Simulation summary

Task: estimate the r²SCAN result for ZrCrSi₄C₆ (Pmm2).
Answer: lattice constant a 3.157 Å, lattice constant b 3.168 Å, lattice constant c 13.70 Å, density 3.972 g/cm³, mean distance to the nearest neighbour 1.923 Å and shortest distance from Cr to its first shell of neighbours 1.911 Å

Task: estimate the r²SCAN result for WV₄ (I4/m) (+1% (001) biaxial strain).
Answer: lattice constant a 6.819 Å, lattice constant c 3.005 Å, density 9.210 g/cm³, mean distance to the nearest neighbour 2.613 Å, shortest distance from V to its first shell of neighbours 2.608 Å and longest distance from V to its first shell of neighbours 3.059 Å

Task: estimate the r2SCAN+D3(BJ) result for C₁₆H₈Br₈GaS₄Se₈ (C2/c) (+1% uniaxial strain parallel to [001]).
Answer: lattice constant a 38.39 Å, lattice constant b 7.139 Å, lattice constant c 13.17 Å, density 3.259 g/cm³, mean distance to the nearest neighbour 1.566 Å and shortest distance from C to its first shell of neighbours 1.089 Å
Experiment gives C16H8Br8GaS4Se8 (C2/c) a = 38.506, b = 7.214, c = 13.084 Å (293 K, X-ray diffraction, on the paper's own axes).

Task: estimate the r²SCAN result for 15R-SiC (-0.8% uniaxial strain parallel to [11̄00]).
Answer: lattice constant a 3.060 Å, lattice constant c 37.78 Å, density 3.244 g/cm³, mean distance to the nearest neighbour 1.876 Å, shortest distance from C to its first shell of neighbours 1.875 Å and longest distance from C to its first shell of neighbours 1.893 Å
Measurements on unstrained SiC (15R, R3m) find a = 3.073, c = 37.7 Å and a density of 3.21 g/cm³.

Q: What does r²SCAN give for ordered In₀.₅Ga₀.₅As₀.₂₅Sb₀.₇₅ (R3̄m) (-2.25% uniaxial strain parallel to [0001])?
A: The lattice constant a is 4.107 Å, the lattice constant c is 40.31 Å, the density is 6.847 g/cm³, the mean distance to the nearest neighbour is 2.833 Å, the shortest distance from In to its first shell of neighbours is 2.834 Å and the longest distance from In to its first shell of neighbours is 3.087 Å.

Task: estimate the HSE result for ordered CuInS₁.₅Te₀.₅ (C2) (at 2 GPa).
Answer: lattice constant a 12.73 Å, lattice constant b 5.676 Å, lattice constant c 5.655 Å, density 5.271 g/cm³, mean distance to the nearest neighbour 2.388 Å and shortest distance from In to its first shell of neighbours 2.470 Å

Task: estimate the HSE06+D3 result for As₂SO₂ (C2).
Answer: lattice constant a 9.996 Å, lattice constant b 4.465 Å, lattice constant c 5.053 Å, density 3.498 g/cm³, mean distance to the nearest neighbour 1.887 Å and β of the conventional cell 115.8 °

Task: estimate the HSE result for ilmenite NiTiO3 (R-3).
Answer: lattice constant a 5.025 Å, lattice constant c 13.80 Å, density 5.103 g/cm³ and mean distance to the nearest neighbour 1.897 Å
When it is measured, a = 5.031, c = 13.788 Å (ilmenite, 298 K) and the density is 5 g/cm³ (hexagonal, 298 K).

Task: estimate the r²SCAN result for ordered Sn₀.₅Ge₀.₅ (Amm2) (-0.5% uniaxial strain parallel to [100]).
Answer: lattice constant a 5.517 Å, lattice constant b 10.68 Å, lattice constant c 6.287 Å, density 6.859 g/cm³, mean distance to the nearest neighbour 2.731 Å and shortest distance from Sn to its first shell of neighbours 2.757 Å

Task: estimate the GGA-PBEsol result for MgPt₂Ni (P4/mmm) (ferromagnetic configuration).
Answer: lattice constant a 3.895 Å, lattice constant c 3.661 Å, density 14.14 g/cm³ and mean distance to the nearest neighbour 2.673 Å

Task: estimate the r²SCAN result for CrBiO₃ (Pm3̄m).
Answer: lattice constant a 3.853 Å, density 8.971 g/cm³ and mean distance to the nearest neighbour 2.086 Å
Experimentally, CrBiO3 (perovskite, C2/c) has a density of 8.715 g/cm³ (from unit-cell volume).

Task: estimate the r²SCAN result for In₂ZnSiO₄ (C2/m) (+3% (001) biaxial strain).
Answer: lattice constant a 13.34 Å, lattice constant b 2.962 Å, lattice constant c 5.148 Å, density 6.370 g/cm³, mean distance to the nearest neighbour 1.969 Å and shortest distance from In to its first shell of neighbours 2.277 Å

Task: estimate the r2SCAN+D3(BJ) result for Te₂O₃F₂ (P1̄) (+1.2% uniaxial strain parallel to [100]).
Answer: lattice constant a 5.129 Å, lattice constant b 6.186 Å, lattice constant c 6.820 Å, density 5.688 g/cm³, mean distance to the nearest neighbour 1.918 Å and shortest distance from Te to its first shell of neighbours 1.886 Å
Experiment gives Te2O3F2 (P-1) a = 5.153, b = 6.257, c = 6.888 Å (single crystal, single-crystal X-ray diffraction, on the paper's own axes).

Task: estimate the r²SCAN result for Co₂Ni₃Si₁₀ (Immm) (+2.4% (001) biaxial strain).
Answer: lattice constant a 3.865 Å, lattice constant b 5.460 Å, lattice constant c 18.57 Å, density 4.870 g/cm³, mean distance to the nearest neighbour 2.299 Å and shortest distance from Si to its first shell of neighbours 2.277 Å

Task: estimate the r²SCAN result for PbSi₅Ge₆ (C222).
Answer: lattice constant a 5.659 Å, lattice constant b 16.98 Å, lattice constant c 5.662 Å, density 4.781 g/cm³ and mean distance to the nearest neighbour 2.428 Å

Task: estimate the r2SCAN+D3(BJ) result for 3R-Lu₂CCl₂ (+1% uniaxial strain parallel to [11̄00]).
Answer: lattice constant a 3.611 Å, lattice constant c 27.01 Å, density 7.113 g/cm³, mean distance to the nearest neighbour 2.542 Å, shortest distance from C to its first shell of neighbours 2.440 Å and longest distance from C to its first shell of neighbours 2.461 Å
In the lab, unstrained Lu2CCl2 (3-layer polytype, R-3m) shows a = 3.602, c = 27.16 Å (X-ray diffraction).